MgNi2Si2 (space group Cmcm) by r²SCAN → formation energy from the elements -0.40 eV/atom
Ga1 Sc1 (space group Cmcm) by PBEsol, Reuss's bound at 300 K → bulk modulus in the Reuss approximation at room temperature calculated with the PBEsol functional 77.7 GPa
Ge1 Hg2 Te4 (space group I-42m) by r²SCAN+rVV10 → net magnetization 0.00 μB per atom
Ag1 As1 Mo1 O6 (space group Pnma) by r²SCAN → theoretical bandgap energy 1.99 eV
Be1 Cd1 Se2 (space group Pna2_1), neutral Se monovacancy (V_{Se}) by r²SCAN+rVV10 → net magnetic moment of the vacancy supercell relative to the pristine supercell 0.00 Bohr magnetons
HoPtSb (space group F-43m), neutral Ho vacancy, Ho-rich by r²SCAN → E_f 4.21 eV
In4 O8 Sn1 (space group C2/m) by r²SCAN → electronic contribution to the dielectric constant from r2SCAN 4.04
Cd8 N1 Sb15 Si8 (space group C2) by HSEsol → net magnetization 0.00 μB per atom
Ge1 Pd1 Te4 (space group P2/m) by r²SCAN+rVV10 → density 7.45 g/cm³, decomposition energy ΔEd (compound minus competing phases) 22 meV atom⁻¹, crystal binding energy relative to isolated atoms 3.24 eV/atom, Fermi-level density of states 0.42 per eV per atom
C1 S1 Y2 (space group R-3m), (10-14) facet, atoms: as cut by HSE06, as a correction to r²SCAN → E_vac − E_VBM (HSE06) 3.71 eV, E_vac − EC (HSE06) 3.26 eV
Ca3Al2P4 (space group C2/c) by r²SCAN → bulk modulus 62 GPa
Mn1 Mo17 N36 (space group Cm) by r²SCAN → max. atomic moment 1.18 Bohr magnetons, saturation magnetisation μ_0M_s 0.02 T, ferromagnetic stabilization energy relative to the lowest competing magnetic order 1 meV per magnetic atom
Ca2 In1 N4 P1 (space group Pmn2_1), (2 1 0) facet by r²SCAN → surface formation energy 0.92 J m⁻²
Ag1 In1 S1 Se1 (space group I2_12_12_1) by r²SCAN+rVV10 → formation energy from the elements -0.53 eV/atom
CaB4O7 (space group Pmn21) by r²SCAN → depth of the in-gap state of the self-trapped hole 2.63 eV, STH binding energy 1.11 eV
F6 Si1 Zn1 (space group R-3) by r²SCAN+rVV10 → bulk modulus 48 GPa
Hf2 Sb3 Zn1 (space group P-4m2), (1 1 3) facet by r²SCAN → electron work function 4.48 eV
K1 Li1 Se1 (space group P4/nmm), no spin by r²SCAN → atomic volume 24.4 A^3/atom [measured: K1 Li1 Se1 (P4/nmm): volume 24.62 Å³/atom (diffraction)]
Si3 Ti2 (space group Fmmm) by r²SCAN → atomic volume 14.6 A^3/atom
K2 Sn1 Te4 Zn1 (space group I-42m) by r²SCAN → net magnetization 0.00 μB per atom
Mg3 Se2 Te1 (space group Cc), neutral Mg monovacancy (V_{Mg}) by r²SCAN → net magnetic moment of the vacancy supercell relative to the pristine supercell 0.00 Bohr magnetons
La5 Sb4 Te1 (space group Immm), (0 0 1) facet by r²SCAN → surface formation energy 0.73 J m⁻²
I3 Li1 Pb1 (space group P2_1/m), (1 0 -1) facet by r²SCAN → surface formation energy 0.10 J m⁻²
Al1 Nb6 Sb1 (space group Pm-3) by r²SCAN → density 8.16 g/cm³, decomposition energy ΔEd (compound minus competing phases) 27 meV atom⁻¹, crystal binding energy relative to isolated atoms 5.86 eV/atom, Fermi-level density of states 1.12 per eV per atom
Rh1 Ru1 (space group Pmma), (1 0 1) facet by r²SCAN → surface formation energy 2.89 J m⁻²
ordered MgSn0.4375Ge0.5Si0.0625P2 (space group I-4) by r²SCANh → net magnetization 0.00 μB per atom
Ca2 Cr1 O6 Sb1 (space group P2_1/c) by r²SCAN+U → max. atomic moment 2.44 Bohr magnetons, saturation magnetisation μ_0M_s 0.30 T, ferromagnetic stabilization energy relative to the lowest competing magnetic order 3 meV per magnetic atom [measured: ordered moment 2.6 μB (for Cr, low-temperature neutron powder diffraction), saturation moment per atom 0.236 μB (powder, 5 K, magnetometry)]
O19 Sr4 Ta6 (space group I23), (1 0 0) facet by r²SCAN+rVV10 (remark: about 0.6 eV less on a face of like energy) → electron affinity (semilocal DFT) 4.43 eV, ionization energy (IE) calculated with a semilocal XC functional 7.26 eV
MnPt5In (space group P4/mmm), neutral Mn vacancy, Mn-rich by r²SCAN → E_f 2.84 eV
ordered Sc4.5Al1.5N (space group P-3m1), (0001) facet by the study of a molecule's splitting in DFT (r²SCAN, on a path from the gas that only a learned potential relaxed) (remark: on (0001)) → Ea(H2(g) dissociative adsorption, r2SCAN) 0 eV
Mo3 Te4 (space group R-3) by r²SCAN → bulk modulus 36 GPa
C2 Hf3 O1 (space group C2/m), (3 1 0) facet by GGA-PBEsol → electron work function 2.74 eV